Simulation summary

Q: What does TASK give for CoPd3Ni4 (space group P4/mmm, #123)?
A: The total magnetic moment per atom is 0.77 μB per atom.

Task: estimate the PBEsol result for Ta2VPd9 (space group P-3m1).
Answer: total magnetic moment per atom 0.25 μB per atom

Task: estimate the LDA result for D019 Fe3Sn (space group P6_3/mmc, #194) (+1.8% shear strain between [11-20] and [0001]).
Answer: total magnetic moment per atom 1.83 μB per atom
In experiments on Fe3Sn (P63/mmc), the net moment is 1.7 μB/atom (at 2 K, by SQUID magnetometry, on a single crystal).

Task: estimate the PBEsol+SOC result for Fe3InSn2 (space group P6/mmm, #191) (remark: not the ground state).
Answer: total magnetic moment per atom 0.85 μB per atom

Q: What does r²SCAN+rVV10 give for eta-Mn3N2 (space group I4/mmm) (-2.4% uniaxial strain along [001])?
A: The total magnetic moment per atom is 0.00 μB per atom.

Q: What does r2SCAN give for Mn2CuMoO6 (space group R3)?
A: The total magnetic moment per atom is 0.90 μB per atom.

Task: estimate the rev-vdW-DF2+SOC result for TaCo (space group Pm-3m, #221) (remark: not the ground state).
Answer: total magnetic moment per atom 0.84 μB per atom

Task: estimate the PBEsol result for Co3Pt6Cu2Ni (space group C2/m).
Answer: total magnetic moment per atom 0.62 μB per atom

Task: estimate the PBEsol result for MnFeNi4Cu2N2 (space group I4/mmm, #139) (remark: not the ground state).
Answer: total magnetic moment per atom 0.58 μB per atom

Task: estimate the r2SCAN result for Mn2CoGe (space group F-43m, #216) (-1.5% uniaxial strain along [001]).
Answer: total magnetic moment per atom 2.23 μB per atom
Experimentally, unstrained Mn2CoGe (F-43m) has a saturation moment per atom of 0.7475 μB (polycrystal, 5 K, SQUID).

Task: estimate the PBEsol result for SrRuO3 (space group I4/mcm) (+2% uniaxial strain along [001]).
Answer: total magnetic moment per atom 0.33 μB per atom
Experimentally, unstrained SrRuO3 (orthorhombic perovskite, Pnma) has a saturation moment per atom of 0.28 μB.

Task: estimate the r2SCAN result for CoCuAl (space group P4/nmm).
Answer: total magnetic moment per atom 0.48 μB per atom

Task: estimate the r2SCAN result for Zn2VO4 (space group Fd-3m, #227).
Answer: total magnetic moment per atom 0.14 μB per atom

Q: What does r2SCAN give for Ca2NiPd (space group Fm-3m, #225) (on the lattice of Ca2PtPd) (remark: doubtful)?
A: The total magnetic moment per atom is 0.00 μB per atom.

Task: estimate the LDA result for Mn2InGa (space group P4/mmm, #123) (on the lattice of Ti2InGa).
Answer: total magnetic moment per atom 1.43 μB per atom

Q: What does DD-RSH-CAM give for LiMnBr4 (space group I-4, #82)?
A: The total magnetic moment per atom is 0.00 μB per atom.